Calculated properties

magnesium mercury rhenium sulfide (Mg8Hg3ReS12) (P1, triclinic) | r2SCAN | bulk modulus K 59 GPa
monoclinic FeAsO4 | HSE06, on the structure from r2SCAN+rVV10 | optical dielectric constant 3.74
strontium bismuth telluride (Sr4Bi2Te) (I-42d, tetragonal) | r2SCAN+rVV10 | V/N 36.4 Å³ per atom
lithium oxide (Li2O) (Fm-3m, cubic) | r2SCAN | V/N 8.0 Å³ per atom; vs measured: volume = 8.19 Å³/atom (diffraction)
gallium aluminum sulfide (GaAlS3) (Pnma, orthorhombic) | HSE06 | theoretical min. direct gap 3.83 eV | theoretical Eg (with SOC) 3.81 eV | crystal density 3.05 g/cm³ | signed distance to the hull of all other phases (positive above) -16 meV/atom
Sr3CaS4 (Cmmm) | r2SCAN+rVV10 | formation energy per atom -2.47 eV/atom
Ga3AsTe2Se (Cm, monoclinic), Ga-site Zn | the study of a defect (r2SCAN+rVV10, against HSE06's band edges, with one trapped carrier's self-interaction removed) | defect formation energy E_f (EF at midgap, most favorable chemical potentials) 0.51 eV
iron lead germanide (Fe6PbGe) (P4/mmm, tetragonal) | r2SCAN | V/N 13.5 Å³ per atom
KGa(SO4)2 (C2/m, monoclinic) | an optimally tuned hybrid (PBE-based, with a spin-orbit correction) | theoretical optimally tuned hybrid-functional separation between the lowest direct gap and the fundamental gap 0.12 eV
NaCdVO4 (Cmcm) | HSE06 | theoretical min. direct gap 4.70 eV
barium magnesium silicide (BaMg6Si2) (C2/m, monoclinic), (100) surface | r2SCAN | surface energy σ 0.68 J/m2
Li-Sr-Cu compound Li4SrCu2 (Cmmm, orthorhombic) | r2SCAN | formation energy per atom 0.01 eV/atom
Zn3BeSe4 (P-43m) | HSE06 | theoretical min. direct gap 3.05 eV | theoretical Eg (with SOC) 2.91 eV
In2Ga3As3S3 (Pmm2) | HSE06 | theoretical min. direct gap 1.72 eV
thallium gallium telluride (TlGaTe2) (I4/mcm, tetragonal) | G0W0 with spin-orbit coupling | theoretical band-gap energy 1.06 eV; vs measured: band gap = 0.84 eV (thermal gap from electrical transport)
manganese cobalt silicide (Mn3Co8Si5) (Pm-3m, cubic), dilute Os impurity | r2SCAN | solution energy of Os on the Co site 0.11 eV | enthalpy of solution of Os substituting for Co at the solubility limit 0.48 eV | volume change per Os atom substituting for Co 5.5 Å³
copper indium aluminum selenide (Cu2InAlSe4) (I-4, tetragonal) | HSEsol | theoretical min. direct gap 1.50 eV | theoretical Eg (with SOC) 1.43 eV | crystal density 5.38 g/cm³ | signed distance to the hull of all other phases (positive above) 3 meV/atom
BiCdS2Cl (Pnma) | r2SCAN+rVV10 | bulk modulus K 49 GPa
Zr-Mo-Co compound Zr2Mo3Co (P63/mmc, hexagonal) | r2SCAN | elongation of the Wulff shape 1.02 | particle flatness (Wulff model) 1 | percentage area of the main crystallographic form in the equilibrium habit 21.6 % | average surface energy of the equilibrium crystal shape 2.55 J/m2 | 5 nm particle formation energy 0.239 eV/atom | sphericity of the equilibrium crystal shape 0.99
HfNiAl (P-62m) | r2SCAN+rVV10, for its lowest face | surface energy 2.33 J/m2 | work function 4.40 eV
Rb3NbSe4 (Pnma) | r2SCAN+rVV10 | separation between the STH level and the top of the valence band 0.32 eV | self-trapping energy EST of a hole 0.079 eV
Bi4Sb3Te (Pm, monoclinic) | r2SCAN+rVV10 | theoretical band-gap energy 0.00 eV
Sm2O2Se (P-3m1, trigonal) | r2SCAN+rVV10 | crystal density 7.42 g/cm³ | signed distance to the hull of all other phases (positive above) -121 meV/atom
Ba-Pt-Zn compound Ba3PtZn2 (Pnma, orthorhombic) | r2SCAN, harmonic | r2SCAN-calculated lowest optical vibrational frequency at Γ (minus sign for imaginary modes) 14 cm⁻¹ | highest zone-centre mode frequency from r²SCAN, neglecting LO–TO splitting 138 cm⁻¹ | lowest wavenumber of the cell-doubling phonons calculated with r2SCAN (negative if imaginary) 9 cm⁻¹ | r2SCAN imaginary soft-mode frequency (most negative value, 0 if none) 0 cm⁻¹ | upper limit of the r2SCAN phonon spectrum 142 cm⁻¹ | average phonon frequency (r2SCAN) 76 cm⁻¹